NbMoAl (Imma) | r2SCAN | D(E) averaged from about 0.2 eV below to about 0.2 eV above EF 0.672 states/eV per atom | polarization-averaged intraband plasma energy 3.494 eV | bulk resistivity × MFP, directional mean 15.59 10⁻¹⁶ Ω m²
RbK4AuP2 (R-3m) | PBEsol | bulk modulus K 22 GPa
Cs2Pb2O3 (R-3m) | PBEsol | harmonic mean of the directional hole effective masses 0.282 m₀ | polycrystalline shear modulus in the Voigt-Reuss-Hill approximation 14.37 GPa | E_VRH 35.46 GPa | elastic tensor component C11 60.83 GPa | elastic tensor component C12 16.74 GPa
AuIrS2 (R-3m), uniaxial strain ε = -1% along [0001] | r2SCAN | E_strained − E_unstrained 1.573 meV/atom | σ (uniaxial, tension positive) -2.623 GPa
Hf5ScRu4Ga2 (I4/mmm) | PBEsol | D(E) averaged from about 0.4 eV below to about 0.4 eV above EF 0.492 states/eV per atom | polycrystalline shear modulus in the Voigt-Reuss-Hill approximation 70.65 GPa | E_VRH 185.7 GPa | ω_max(Γ) of the simulation cell 264.5 1/cm | Sc3Ru2Ga–Hf3Ru2Ga mixing energy (P4/mmm endmembers as reference) -14.10 meV/atom | Poisson's ratio (Voigt–Reuss–Hill average) 0.314
SrYAl4 (I-4m2) | PBEsol | theoretical E_gap 0.0 eV
AlPO4 (P21) | SOGGA | theoretical E_gap 5.6 eV [lab value: AlPO4 (phase not stated): optical gap = 8.1 eV]
Sr2PdH4 (I4/mmm) | TASK | theoretical E_gap 1.5 eV
Al3InS6 (Cm), +1% biaxial strain in the (001) plane | r2SCAN | atomic volume 26 Å3/atom
Fe3CoNi2 (P4/mmm) | MACE-MPA-0 (machine-learned potential) | bulk modulus K 160 GPa
PtNiCu2 (I4/mmm) | PET-OMat-S (machine-learned potential) | polycrystalline shear modulus in the Voigt-Reuss-Hill approximation 55.70 GPa | E_VRH 151.4 GPa | total energy with respect to the P4/mmm structure 5.09 meV/atom | Poisson's ratio (Voigt–Reuss–Hill average) 0.359 | polycrystalline longitudinal elastic wave velocity vl 4.489 km s⁻¹ | isotropic aggregate VS 2.106 km s⁻¹
L10 CoPt (P4/mmm), +2% uniaxial strain along [001] | optB88-vdW | magnetization M 1.1 μ_B/atom [lab value: unstrained CoPt (P4/mmm): net moment = 1.2 μB/atom]
RbI2 (C2/m) | r2SCAN | lowest q = 0 optical phonon frequency ν_opt (minus sign if imaginary) 16.69 1/cm | one-third of the trace of the high-frequency dielectric tensor 4.200 | directionally averaged long-wavelength refractive index 2.050
Pb3O4 (P21/c) | LDA | lowest q = 0 optical phonon frequency ν_opt (minus sign if imaginary) 51.50 1/cm
TaNiAs (P63/mmc) | PBEsol+DMFT | largest lasting magnetic moment of any d shell in the paramagnetic regime 0.036 μ_B | largest equal-time local magnetic moment of any d shell 0.957 μ_B | mass enhancement m*/m 1.047
MgSc2Te4 (R-3m) | DD-RSH-CAM | theoretical E_gap 1.8 eV